Formula	Space group	System	Functional	Remark	Result	measured
Ta5ZrC2	C2	-	r²SCAN	-	V/N 15.7 Å^3/atom	-
MoSc3N4	C2	-	r²SCAN	not an altermagnet	spin polarisation of the current along its most favourable direction 0.00 %; maximum altermagnetic splitting ΔE_max 0.00 eV; average altermagnetic spin splitting 0.000 eV	-
Bi2Pt2O7	Fd-3m	-	r²SCAN	-	heat of formation -0.98 eV per atom	-
SnSrO2	Pbca	-	r²SCAN+rVV10	-	density 5.45 g/cc; signed distance to the hull of all other phases (positive above) 43 meV atom⁻¹; cohesive energy of the solid 5.11 eV per atom	-
AlZr6Ge	Cm	-	r²SCAN	-	V/N 21.1 Å^3/atom	-
CrTe	P63/mmc	(10-14) slab	r²SCAN	-	work function Φ 4.29 eV	-
MnW4Si2	C2	-	r²SCAN	-	site magnetic moment (max.) 2.89 μ_B; magnetization 0.00 T; absolute value of the spin polarization at E_F 0.00 %; energy gain of the FM state over the most stable alternative spin configuration -12 meV per magnetic atom	-
CoTi2B6	Pmma	-	r²SCAN	-	magnetic moment per atom 0.00 μ_B/atom	-
wurtz-stannite CdAg2GeS4	-	-	r²SCAN	-	calculated electronic band gap 1.08 eV	CdAg2GeS4 (Pna21): band gap = 2.32 eV (UV/vis/NIR diffuse reflectance)
Mn2MgTe3	P63/mcm	-	r²SCAN+rVV10	-	bulk modulus 55 GPa	-
Sn2MgSb2	C2	-	r²SCAN	-	V/N 34.9 Å^3/atom	-
Ta3Ni2Ga	C2/m	-	r²SCAN	-	heat of formation -0.33 eV per atom	-
HfSrS4	P21	(011) slab	r²SCAN+rVV10	may be polar	E_surf 0.67 J m-2	-
Cu3AsP	R-3m	-	r²SCAN+rVV10	-	heat of formation -0.01 eV per atom	-
Mn4TiZr	R3m	(11-20) slab	r²SCAN	-	E_surf 1.86 J m-2	-
Ti2ZrN4	Pnma	-	r²SCAN	-	calculated smallest direct gap 0.25 eV	-
Ag2RhHfO5	P-1	-	r²SCAN	the magnetic order is undecided	site magnetic moment (max.) 0.25 μ_B; magnetization 0.00 T; absolute value of the spin polarization at E_F 0.00 %; energy gain of the FM state over the most stable alternative spin configuration -3 meV per magnetic atom	-
GaFe7MnCd3S16	C2	-	r²SCAN	-	V/N 22.3 Å^3/atom	-
InPt2Cs	C2/c	-	HSE06	-	calculated electronic band gap 0.00 eV	-
GeNb2MoO10	P-4	-	HSE06	-	calculated electronic band gap 3.18 eV	-
VMn2O5	C2/c	-	r²SCAN+U	-	maximum altermagnetic splitting ΔE_max 0.26 eV; average altermagnetic spin splitting 0.080 eV; energy gain of the most stable altermagnetic configuration over the lowest non-altermagnetic one 3.3 meV per magnetic atom	-
ErScO3	Pnma	-	HSE06	-	density 7.20 g/cc; signed distance to the hull of all other phases (positive above) 41 meV atom⁻¹	-
Co3Mn	Immm	(001) slab, terminated at a different atomic plane	r²SCAN	-	E_surf 2.51 J m-2	-
AuSr2Sb	Fm-3m	-	r²SCAN+rVV10	-	heat of formation -1.05 eV per atom	-